First-principles data

PbSi₅C₄Ge₂ in Pmm2, no. 25; PET-OMat-S (machine-learned potential); wavenumber of the lowest-lying optical phonon at the Brillouin zone centre (negative if imaginary): 71.94 cm^-1
ZrTaTi2Si4 in Pmmm; r2SCAN meta-GGA; electronic DOS in a window of about ±0.2 eV centered on the Fermi energy: 0.507 states/eV per atom
TlGaSSe, sheet; r2SCAN+D3(BJ) (remark: doubtful); electron affinity: 5.3 eV
WS2 in P63/mmc, +3% shear strain between [11-20] and [0001]; HSE06@PBE; computed min. direct gap: 2.361 eV [experiment: WS2 (P63/mmc): smallest direct gap = 1.97 eV (roughly, as the A exciton's energy, at an unstated temperature, by spectroscopic ellipsometry, on exfoliated multilayer flakes)]
vacancy-ordered double perovskite potassium iodoplatinate in Fm-3m, no. 225; GGA-PBE; computed bandgap: 0.4 eV [experiment: K2PtI6 (P4/mnc): band gap = 1.36 eV (powder)]
AlInNSb in P3m1, no. 156, uniaxial strain ∥ [0001]: +1%; r2SCAN+SOC; V/N: 22 Å³ per atom
lisitsynite (KBSi₂O₆), uniaxial ε_[001] = +3%, ε⊥ = 0; r2SCAN meta-GGA; avg. NN distance rNN: 1.657 Å; minimum first-shell coordination distance d_min of K: 2.723 Å; d_max from K to its first coordination shell: 2.723 Å
InGa₅P₄As₂ in Cm, no. 8; HSE06@PBE; computed min. direct gap: 1.591 eV
Heusler Zn₂CuAu in Fm-3m, no. 225; r2SCAN meta-GGA; electronic DOS in a window of about ±0.2 eV centered on the Fermi energy: 0.229 states/eV per atom; ⟨vF⟩: 14.29 10⁵ m/s; C11: 135.6 GPa; C12: 136.2 GPa; C44: 64.88 GPa
cubic perovskite lead metastannate; GGA-PBEsol; average electron effective mass: 0.24 m_0
LaNaSeTe in R3m, no. 160; WC (remark: doubtful: it includes the strain energy of another functional's geometry); formation enthalpy: -1.5 eV per atom
ordered Sn₀.₇₅Si₀.₂₅ in P-4m2, no. 115; r2SCAN meta-GGA; V/N: 31 Å³ per atom
CaSrAl7Ge in P4mm; PET-OMat-S (machine-learned potential) (remark: without LO-TO splitting); ω_max(Γ): 382 cm^-1
SnNi₂ in P6₃/mmc, no. 194; r2SCAN meta-GGA; formation enthalpy: -0.1 eV per atom
In₄N₃P in P-43m, no. 215; GGA-PBEsol; wavenumber of the lowest-lying optical phonon at the Brillouin zone centre (negative if imaginary): 92.70 cm^-1
tantalum mononitride in P6₃/mmc, no. 194; GGA-PBE; incompressibility: 337 GPa [experiment: TaN (phase not stated): bulk modulus = 288 GPa]